Calculated properties

| compound | space group | case | functional | remark | result | measured |
|---|---|---|---|---|---|---|
| Zr5TeS3 | Cm | - | r²SCAN | - | unit-cell parameter a 14.60 Å; b 3.629 Å; length of lattice vector c 9.955 Å; D_calc 5.816 g/cm³; average nearest-neighbor distance 2.672 Å; lattice parameter β (conventional cell) 132.6 deg | - |
| Ba4SiCl4 | C2/m, no. 12 | - | PBEsol | - | unit-cell parameter a 15.36 Å; b 4.654 Å; length of lattice vector c 11.43 Å; D_calc 3.449 g/cm³; average nearest-neighbor distance 3.131 Å; lattice parameter β (conventional cell) 122.0 deg | - |
| Zn3STe2 | P3m1, no. 156 | +0.5% uniaxial strain along [1-100] | HSE06 | - | unit-cell parameter a 4.190 Å; length of lattice vector c 20.53 Å; D_calc 5.159 g/cm³; average nearest-neighbor distance 2.502 Å; shortest S nearest-neighbour distance 2.347 Å; longest center-to-vertex distance in the S coordination polyhedron 2.503 Å | - |
| In2GaP2As | Immm, no. 71 | - | r²SCAN | - | unit-cell parameter a 3.802 Å; b 5.439 Å; length of lattice vector c 11.68 Å; D_calc 6.000 g/cm³; average nearest-neighbor distance 2.674 Å; shortest In nearest-neighbour distance 2.733 Å | - |
| purple plague (gold dialuminide) | Fm-3m, no. 225 | - | r²SCAN | - | unit-cell parameter a 6.005 Å; D_calc 7.697 g/cm³; average nearest-neighbor distance 2.600 Å; shortest Al nearest-neighbour distance 2.600 Å; longest center-to-vertex distance in the Al coordination polyhedron 2.600 Å | a = 5.997 Å (cF12), density 7.5 g/cm³ (C1) |
| YPo | Fm-3m, no. 225 | - | r²SCAN | - | unit-cell parameter a 6.336 Å; D_calc 7.779 g/cm³; average nearest-neighbor distance 3.168 Å | a = 6.251 Å (X-ray diffraction) |
| C34H42N6NiS4 | P-1, no. 2 | - | r2SCAN+D3(BJ) | doubtful: two programs disagree under rVV10 | unit-cell parameter a 7.133 Å | - |
| PuIn3 | P4/mmm, no. 123 | - | PBEsol | not the ground state | unit-cell parameter a 4.574 Å; length of lattice vector c 4.588 Å; D_calc 10.18 g/cm³; average nearest-neighbor distance 3.234 Å | PuIn3 (partially ordered AuCu3 type, Pm-3m): density 9.9 g/cm³ (X-ray) |
| Zn2SSe | Cm, no. 8 | - | PBEsol | - | unit-cell parameter a 14.40 Å; b 3.884 Å; length of lattice vector c 6.721 Å; D_calc 4.828 g/cm³; average nearest-neighbor distance 2.355 Å; lattice parameter β (conventional cell) 117.7 deg | - |
| ZrTiN2 | C2 | -4.5% biaxial strain in the (010) plane | r²SCAN | - | unit-cell parameter a 10.36 Å; b 6.487 Å; length of lattice vector c 5.166 Å; D_calc 6.778 g/cm³; average nearest-neighbor distance 2.089 Å; shortest Ti nearest-neighbour distance 2.043 Å | - |
| SrTiO3 (strontium titanium oxide) | I4/m, no. 87 | +2% biaxial strain in the (001) plane | PBEsol | - | unit-cell parameter a 12.46 Å; length of lattice vector c 3.683 Å; D_calc 4.266 g/cm³; average nearest-neighbor distance 1.936 Å; shortest Ti nearest-neighbour distance 1.795 Å; longest center-to-vertex distance in the Ti coordination polyhedron 1.923 Å | unstrained SrTiO3 (perovskite, Pm-3m): density 5.12 g/cm³ (from unit-cell volume) |
| Cu8Al3 | C2/m, no. 12 | - | r²SCAN | - | unit-cell parameter a 8.255 Å; b 3.560 Å; length of lattice vector c 9.401 Å; D_calc 7.329 g/cm³; average nearest-neighbor distance 2.550 Å; lattice parameter β (conventional cell) 104.8 deg | - |
| CuHf2Sb3 | P-4m2, no. 115 | - | r²SCAN | - | unit-cell parameter a 3.904 Å; length of lattice vector c 8.547 Å; D_calc 10.02 g/cm³; average nearest-neighbor distance 2.870 Å | a = 3.922, c = 8.595 Å (diffraction) |
| CdSiP2 (cadmium silicon diphosphide) | I-42d, no. 122 | -1.6% uniaxial strain along [110] | HSE06 | - | unit-cell parameter a 5.648 Å; length of lattice vector c 10.59 Å; D_calc 3.983 g/cm³; average nearest-neighbor distance 2.324 Å; shortest Cd nearest-neighbour distance 2.551 Å; longest center-to-vertex distance in the Cd coordination polyhedron 2.564 Å | unstrained CdSiP2 (I-42d): density 3.97 g/cm³ (298 K, pycnometry); unstrained CdSiP2 (tetragonal, I-42d): a = 5.678, c = 10.423 Å |
| Ga3AlTeSe3 | P3m1, no. 156 | at 1 GPa | HSE06+D3 | - | unit-cell parameter a 3.814 Å; length of lattice vector c 32.38 Å; D_calc 4.892 g/cm³; average nearest-neighbor distance 2.477 Å; shortest Al nearest-neighbour distance 2.458 Å; longest center-to-vertex distance in the Al coordination polyhedron 2.594 Å | - |
| InHSe | P-1, no. 2 | - | rev-vdW-DF2 | - | unit-cell parameter a 4.050 Å; b 4.050 Å; length of lattice vector c 10.69 Å; D_calc 4.261 g/cm³; average nearest-neighbor distance 2.032 Å | - |